First-principles data

## cotunnite HfO2 in Pnma, No. 62, under uniaxial strain of -1% in the [010] direction
GW (G0W0 from HSE06) results
theoretical smallest direct gap: 5.086 eV
median energy of the optical transitions: 10.87 eV
measured: unstrained HfO2 (monoclinic, P21/c): smallest direct gap 5.61 eV (powder, 300 K, diffuse reflectance)

## tetragonal ZnIn2GeN4 in I-42m, No. 121
B1WC results
theoretical smallest direct gap: 1.582 eV

## K3NaNb4O12 in Im-3m, -3.6% biaxial strain in the (111) plane, other dimensions held
M11 results
theoretical smallest direct gap: 8.524 eV

## triclinic In4ZrTe4 in P-1, No. 2, under uniaxial strain of +1% in the [001] direction
r²SCAN results
theoretical smallest direct gap: 0.239 eV

## monoclinic Cd5BeS3Te3 in Cm, No. 8, biaxial ε_∥ = -3.6%, (001) plane
HSE06 results
theoretical smallest direct gap: 1.544 eV

## orthorhombic CH3SnNO in Pnma, No. 62
r2SCAN+rVV10 results
theoretical smallest direct gap: 5.134 eV

## CaB2O4 in I4/m
HSE06 results
theoretical smallest direct gap: 7.388 eV
hole mass (harmonic mean over directions): 1.763 m_e

## monoclinic Ag2CdSiS3Te in Cm, No. 8, biaxial ε_∥ = +2.4%, (001) plane
r²SCAN results
theoretical smallest direct gap: 1.030 eV

## hexagonal AsCl5 in P63/mmc, No. 194, lattice fixed to that of SbCl5
MS0 results
theoretical smallest direct gap: 2.051 eV

## monoclinic Ca2GeS4 in P21/m, No. 11, under uniaxial strain of +2.4% in the [001] direction
SCAN+rVV10 results
theoretical smallest direct gap: 2.649 eV

## cubic Hg4P6N12S in I-43m, No. 217
evGW0@r2SCAN results
theoretical smallest direct gap: 3.539 eV

## monoclinic SiF4 in C2/c, No. 15
DD-r2SCANH results
theoretical smallest direct gap: 15.49 eV

## rhombohedral ordered AlP0.8Sb0.2 in R3m, No. 160, under uniaxial strain of +0.75% in the [0001] direction
HSE03 results
theoretical smallest direct gap: 1.291 eV

## monoclinic Pb2HgS2Cl2 in C2/m, No. 12
rSCAN results
theoretical smallest direct gap: 2.792 eV

## trigonal CsPdO6Br in P312, No. 149, lattice fixed to that of CsPdO6I
HSE06 results
theoretical smallest direct gap: 2.684 eV

## orthorhombic Cs3NbSe2Te2 in Fmm2, No. 42
HISS results
theoretical smallest direct gap: 2.616 eV
hole mass (harmonic mean over directions): 1.379 m_e

## rhombohedral RbBrCl2 in R-3m, No. 166, biaxial ε_∥ = +2%, (0001) plane
GW (G0W0 from PBE) results
theoretical smallest direct gap: 5.346 eV

## hexagonal MoS3 in P63, No. 173
HSE06 results
theoretical smallest direct gap: 1.141 eV

## tetragonal SrCu2O2 in I41/amd, No. 141
evGW0@r2SCAN results
theoretical smallest direct gap: 2.686 eV
measured: band gap 3.2 eV (p-type)

## monoclinic Hf2Te3SeCl4 in Cm, No. 8
LDA results
theoretical smallest direct gap: 0.577 eV

## orthorhombic C6H9FO4 in P212121, No. 19, at a pressure of 6 GPa
LDA results
theoretical smallest direct gap: 3.875 eV

## Ba2Na2Te2Se in C2/m
sX-LDA results
theoretical smallest direct gap: 2.193 eV

## CdHg2S2Se in Cmc21
HSE06 results
theoretical smallest direct gap: 0.812 eV

## rhombohedral K2InSbI6 in R3, No. 146
revM06 results
theoretical smallest direct gap: 2.736 eV